Simulation summary

compound & symmetry & case & theory & remark & result & experiment \\
\hline
C11b Zr2Pd & - & - & r2SCAN+rVV10 & - & Debye characteristic temperature from elastic data 315.2 K & - \\
W2Mo & No. 164 & - & PET-MAD-S 1.6 (machine-learned potential) & without LO-TO splitting & ω_max(Γ) 202 cm-1 & - \\
MgCdZn2O4 & No. 156 & uniaxial strain ∥ [11-20]: +1% & HSE06@PBE & - & calculated Eg^dir 1.921 eV & - \\
NaCs3BrICl2 & No. 123 & - & PET-OMat-S (machine-learned potential) & - & c44 3.96 GPa & - \\
CuBiSCl2 & No. 63 & uniaxial strain ∥ [100]: +1% & PBE+D3(BJ) & - & cell volume per atom 21.3 Å^3/atom & unstrained CuBiSCl2 (Cmcm): volume 21.81 Å³/atom (diffraction) \\
L10 PdZn & - & - & PET-MAD-S 1.6 (machine-learned potential) & without LO-TO splitting & ω_max(Γ) 199 cm-1 & - \\
B2NP & No. 156 & uniaxial strain ∥ [1-100]: -0.5% & PBEsol & without LO-TO splitting & ω_max(Γ) 971 cm-1 & - \\
La4N2Se3 & No. 58 & - & PBE & - & effective mass of electrons 1.08 m₀ & - \\
Mg4SnSiO8 & No. 216 & - & PBEsol & - & E_form -2.59 eV per atom & - \\
Nb2ZrN3 & No. 10 & - & r²SCAN & - & D_calc 7.913 g cm⁻³; nearest-neighbor distance averaged over all atoms 2.216 Å; unit-cell parameter a 5.489 Å; unit cell dimension b 3.159 Å; unit cell dimension c 7.722 Å; β (conventional cell) 90.03 ° & - \\
Rb2Cu3VF10 & No. 12 & - & PBE+U & - & largest atomic spin magnetic moment 1.920 Bohr magnetons & - \\
TiAl3N4 & P-43m & - & LAK & - & E_form -1.37 eV per atom & - \\
Ba3Cu2As4 & C2/m & - & PBE+SOC & - & mean density of states in a window of roughly ±0.2 eV centred on EF 0.549 states/eV per atom & - \\
ZrSiC2 & No. 186 & - & PET-MAD-S 1.6 (machine-learned potential) & - & cell volume per atom 13.5 Å^3/atom & - \\
La2NiZnO6 & No. 148 & uniaxial strain ∥ [0001]: +3% & PBEsol & - & unit-cell parameter a 5.445 Å; unit cell dimension c 13.41 Å; D_calc 7.203 g cm⁻³; nearest-neighbor distance averaged over all atoms 2.001 Å; shortest Ni–X distance (X in the first shell) 1.880 Å; longest Ni–X distance (X = first-shell neighbor) 1.880 Å & - \\
Al6P5As & No. 25 & - & PET-OMat-S (machine-learned potential) & - & VRH shear modulus G 45.82 GPa; Young's modulus E in the Hill approximation 115.4 GPa & - \\
niobia & No. 55 & - & SevenNet-0 (machine-learned potential) & - & cell volume per atom 18.9 Å^3/atom & Nb2O5 (C2/c): volume 11.91 Å³/atom (diffraction) \\
cubic caesium lead bromide & - & - & PBE & - & reciprocal of the direction-averaged inverse hole effective mass 0.179 m₀ & CsPbBr3 (Pnma): hole mass 0.26 m_e (angle-resolved photoelectron spectroscopy) \\
Nb3ZrC2 & Cm & - & PET-OMat-S (machine-learned potential) & without LO-TO splitting & ω_max(Γ) 620 cm-1 & - \\
Hg3SeTe2 & No. 44 & in the Cd3SeTe2 lattice & HSE06 & - & calculated bandgap energy 0.00 eV & - \\
FeZnAsCl & No. 8 & biaxially strained by -2.4% in the (001) plane & PBE+D3(BJ) & - & unit-cell parameter a 14.72 Å; unit cell dimension b 3.938 Å; unit cell dimension c 6.737 Å; D_calc 4.424 g cm⁻³; nearest-neighbor distance averaged over all atoms 2.361 Å; shortest Cl–X distance (X in the first shell) 2.395 Å & - \\
Ge3C2Si & No. 194 & - & PBEsol & - & E_form 0.84 eV per atom & - \\
CuSn3O4 & P4mm & - & rev-vdW-DF2 & - & unit-cell parameter a 3.845 Å; unit cell dimension c 9.064 Å; D_calc 5.995 g cm⁻³; nearest-neighbor distance averaged over all atoms 2.136 Å; shortest Cu–X distance (X in the first shell) 1.955 Å; longest Cu–X distance (X = first-shell neighbor) 1.955 Å & - \\
Ti3MoSi4 & Pm & - & r²SCAN & doubtful: it includes the strain energy of another functional's geometry & E_form -0.65 eV per atom & - \\
AlBAs2 & No. 187 & - & LDA & doubtful & mean density of states in a window of roughly ±0.2 eV centred on EF 0.058 states/eV per atom & - \\
Cs2GeCl6 & Fm-3m & -1.5% biaxial strain in the (001) plane & PBEsol & without LO-TO splitting & ω_max(Γ) 296 cm-1 & - \\
α-PbO2-type germanium oxide & - & - & PBE & - & effective mass of electrons 0.22 m₀ & - \\
Ba4TiSnO8 & No. 12 & - & rigid-ion Morse (force field) & - & softest optical mode frequency at q = 0 (negative if unstable) 90.74 cm-1 & - \\
cubic caesium tin bromide & No. 221 & - & PBEsol & - & isotropic Poisson ratio (VRH) 0.318; polycrystalline longitudinal sound velocity 2.886 km s⁻¹; transverse wave speed cT in a polycrystalline solid 1.491 km s⁻¹; Debye characteristic temperature from elastic data 147.1 K & - \\
IrCo3GeSi3 & No. 146 & external pressure of 1.5 GPa & PBEsol & - & unit-cell parameter a 6.365 Å; unit cell dimension c 7.900 Å; D_calc 9.453 g cm⁻³; nearest-neighbor distance averaged over all atoms 2.341 Å; shortest Si–X distance (X in the first shell) 2.329 Å; longest Si–X distance (X = first-shell neighbor) 2.925 Å & - \\
YNbO4 & P-4m2 & - & HSE06@PBE & - & calculated bandgap energy 3.87 eV & YNbO4 (C2/c): band gap 4.4 eV (transmittance) \\
SrMn2ZrO6 & No. 123 & external pressure of 12 GPa & PBEsol & - & cell volume per atom 9.9 Å^3/atom & - \\